Simulation summary

potassium hexachloromanganate(IV) (space group Fm-3m) | r²SCAN+U | volume per atom 25.4 Å^3/atom; vs measured: volume = 24.92 Å³/atom (diffraction)
K4NiGe4 (space group I-4) | r2SCAN | total magnetic moment per atom 0.00 Bohr magnetons per atom
U2Si (space group I4/mcm) | r2SCAN | total magnetic moment per atom 0.00 Bohr magnetons per atom
Hg3TeI4 (space group P1) | r2SCAN | mass density 6.23 g cm⁻³ | ΔE vs. competing phases 9 meV atom⁻¹ | cohesive energy 1.42 eV atom⁻¹; vs measured: Hg3TeI4 (cubic, F-43m): density = 7.03 g/cm³ (experimental; cell contents Hg2.48Te0.8I3.20)
Na2LiPb (space group P63/mmc) | r2SCAN | total magnetic moment per atom 0.00 Bohr magnetons per atom
Ir2Cu (space group P-6m2) | r2SCAN | bulk modulus B0 289 GPa
lead fluoride (space group P4/nmm) | PBE | ΔHf -2.31 eV atom⁻¹; vs measured: PbF2 (phase not stated): formation enthalpy = -664 kJ/mol (298 K)
LuZnAsO (space group P4/nmm) | HSE06 | computed energy band gap 1.67 eV
Eu2(OH)F3 (space group Pmn21) | r2SCAN | ΔHf -3.30 eV atom⁻¹
WFe2Be (space group Fm-3m) | PBE | ΔHf -0.11 eV atom⁻¹
dicalcium cuprate (space group Immm) | HSE06+D3 | computed smallest direct gap 3.72 eV | mass density 4.42 g cm⁻³; vs measured: density = 4.21 g/cm³ (single crystal, X-ray density)
ZnP2N4 (space group I-42d) | HSE06 | computed smallest direct gap 5.13 eV